[r²SCAN+rVV10] Al1 C1 Ti3 (space group Pm-3m): atomic volume = 14.4 Å3/atom
[PBEsol] Cd1 Y1 (space group Pm-3m): atomic volume = 25.1 Å3/atom; vs measured: volume = 25.72 Å³/atom (diffraction)
[CHGNet 0.3.0 (machine-learned potential)] AlB2-type NbB2 (space group P6/mmm), +2% biaxial strain in the (11-20) plane: atomic volume = 9.5 Å3/atom
[PET-OMAD-S (machine-learned potential)] ordered ZnSe0.5S0.5 (space group P-4m2): atomic volume = 20.7 Å3/atom
[PET-OMat-S (machine-learned potential)] β-cristobalite SiO2 (space group I-42d), at 4 GPa: atomic volume = 13.5 Å3/atom; vs measured: SiO2 (P3221) at ambient pressure: volume = 12.57 Å³/atom (diffraction)
[r2SCAN] rutile-type iridium dioxide, -2.25% (100) biaxial strain: atomic volume = 10.5 Å3/atom; vs measured: unstrained IrO2 (P42/mnm): volume = 10.68 Å³/atom (diffraction)
[EAM (force field)] ZrMo2 Laves phase, +2.4% (001) biaxial strain: atomic volume = 18.5 Å3/atom; vs measured: unstrained ZrMo2 (Fd-3m): volume = 18.20 Å³/atom (diffraction)
[PBEsol] Al1 Nb1 (space group I4_1/amd): atomic volume = 16.5 Å3/atom
[PBE] zinc blende mercuric selenide (space group F-43m): atomic volume = 30.7 Å3/atom; vs measured: volume = 27.98 Å³/atom (diffraction)
[PBEsol] calcite-type scandium orthoborate (space group R-3c): atomic volume = 10.0 Å3/atom; vs measured: volume = 9.93 Å³/atom (diffraction)
[PBEsol] wurtzite ZnTe (space group P63mc), at 3 GPa: atomic volume = 26.5 Å3/atom; vs measured: ZnTe (P63mc) at ambient pressure: volume = 27.59 Å³/atom (diffraction)
[PET-OMat-S (machine-learned potential)] Al2 As1 P3 Sb2 (space group P3m1): atomic volume = 26.9 Å3/atom
[PBE] carborundum (SiC) (space group P3m1), -1.5% (0001) biaxial strain: atomic volume = 10.6 Å3/atom; vs measured: unstrained SiC (R3m): volume = 10.35 Å³/atom (diffraction)
[PBEsol] zinc blende aluminium phosphide, +1% axial strain in the [001] direction: atomic volume = 20.5 Å3/atom
[r2SCAN] C2 Hf1 Si1 (space group R3m), +2.4% (0001) biaxial strain: atomic volume = 13.6 Å3/atom
[SevenNet-0 (machine-learned potential)] fcc copper: atomic volume = 11.8 Å3/atom; vs measured: volume = 11.81 Å³/atom (diffraction)